Simulation summary

Pb₄C₃Ge (P4̄m2), at 6 GPa
functional: rSCAN
N(E) within ~0.2 eV of EF: 0.183 states/eV per atom

chalcopyrite zinc germanium diarsenide, -1% uniaxial strain along [001]
functional: GGA-PBE
cell length a: 5.774 Å
unit-cell parameter c: 11.25 Å
density: 5.097 g/cm³
avg. NN distance rNN: 2.478 Å
shortest bond length from As to its first coordination sphere: 2.477 Å
largest As–ligand distance in the first coordination shell: 2.481 Å
expt.: unstrained ZnGeAs2 (I-42d): density 5.26 g/cm³ (298 K, pycnometry); unstrained ZnGeAs2 (chalcopyrite, I-42d): a = 5.672, c = 11.153 Å (298 K)

Li5PS4Cl2 (Amm2)
functional: HSE06@PBE
calculated band gap: 3.92 eV

Ag₂HgSn (F4̄3m)
functional: GGA-PBEsol
N(E) within ~0.2 eV of EF: 0.405 states/eV per atom
avg. Fermi velocity vF: 9.996 10⁵ m/s

Si6C5Ge (P3m1)
functional: rev-vdW-DF2
volume: 12.2 Å³ per atom

SnWO₅ (Pm)
functional: GGA-PBEsol
calculated band gap: 0.32 eV

orthorhombic zinc monoarsenide
functional: GGA-PBE
cell length a: 5.736 Å
b: 7.324 Å
unit-cell parameter c: 7.637 Å
density: 5.808 g/cm³
avg. NN distance rNN: 2.478 Å
shortest bond length from As to its first coordination sphere: 2.462 Å
expt.: a = 5.661, b = 7.277, c = 7.56 Å (100 K, diffraction, on the paper's own axes)

HfNbO₄ (Cmmm)
functional: MACE-MPA-0 (machine-learned potential)
ΔEf: -3.10 eV atom⁻¹

Re₂SSe₃, sheet
functional: r²SCAN
N(E) within ~0.2 eV of EF: 0.229 states/eV per atom

Pb₅STe₄ (I4/mmm), +1% biaxial strain in the (001) plane
functional: MACE-MPA-0 (machine-learned potential)
volume: 34.5 Å³ per atom

Mn₂FeNi (P4/mmm)
functional: GGA-PBEsol
ΔEf: 0.10 eV atom⁻¹

Sc₂Ti₂O₇ (C2/m), +1.5% uniaxial strain along [100]
functional: GGA-PBEsol
remark: doubtful
reciprocal of the direction-averaged inverse hole effective mass: 1.412 m_e

TiNiSi (F4̄3m)
functional: r²SCAN
compression modulus: 171 GPa

MoW₃S₈ (Imm2), -0.8% biaxial strain in the (001) plane
functional: PBE+D3(BJ)
largest Mo–ligand distance in the first coordination shell: 2.408 Å
out-of-plane strain ε⊥ for the (001) orientation: 0.210 %

CrOCl, sheet
functional: r²SCAN
reciprocal of the direction-averaged inverse hole effective mass: 0.893 m_e
largest local spin magnetic moment μ_spin: 2.446 μB

W₄S₃Se₅ (Cm), +1.5% biaxial strain in the (100) plane
functional: LDA
reciprocal of the direction-averaged inverse hole effective mass: 0.669 m_e

HfGe₂NbO₈ (C222), +2.4% uniaxial strain along [010]
functional: PET-OMat-S (machine-learned potential)
volume: 12.9 Å³ per atom

CaFCl (P4/nmm)
functional: GW (G₀W₀@PBE)
calculated Eg (direct): 8.838 eV

MgMnTe2 (Pmn21)
functional: LDA
remark: not the ground state
magnetic moment per atom: 1.25 Bohr magnetons per atom

ThHg2 (P63/mmc), -3.6% biaxial strain in the (10-10) plane
functional: MACE-MPA-0 (machine-learned potential)
remark: without LO-TO splitting
highest-frequency Γ mode without LO–TO splitting: 137 cm⁻¹

Al₆PAs₅ (P3m1)
functional: HSE06@PBE
calculated Eg (direct): 2.393 eV

kappa-Co₃AlC (Pm3̄m), on the lattice of Co3ZnC
functional: GGA-PBEsol
largest local spin magnetic moment μ_spin: 0.000 μB

GeSi₅N₈ (Pm), -0.8% biaxial strain in the (010) plane
functional: LDA
cell length a: 7.579 Å
b: 2.935 Å
unit-cell parameter c: 7.601 Å
density: 3.679 g/cm³
avg. NN distance rNN: 1.725 Å
shortest bond length from N to its first coordination sphere: 1.705 Å

D022 tantalum trialuminide, at 4 GPa
functional: GGA-PBE
volume: 15.5 Å³ per atom
expt.: TaAl3 (I4/mmm) at ambient pressure: volume 15.75 Å³/atom (293 K, diffraction)